DFT results

Task: estimate the PET-MAD-S 1.6 (machine-learned potential) result for the (11-20) surface of InGaN2 (R-3m) (7.8 Å film).
Answer: surface energy 1.77 J/m²

Q: What does PBEsol give for the (11-20) surface plane of NaMoO2 (R-3m, no. 166) (slab thickness = 8.5 Å)?
A: The E_vac − EF is 2.44 eV.

Task: estimate the PET-OMat-S (machine-learned potential) result for the (110) surface of Ni2AuSn (Fm-3m) (4.3 Å film).
Answer: surface energy 1.00 J/m²

Q: What does PBE+D3(BJ) give for the (010) surface plane of alpha-CdP2 (slab thickness = 5.5 Å)?
A: The theoretical energy band gap is 0.93 eV.
Experimentally, bulk CdP2 (P43212) has a band gap of 2.02 eV (single crystal, 293 K).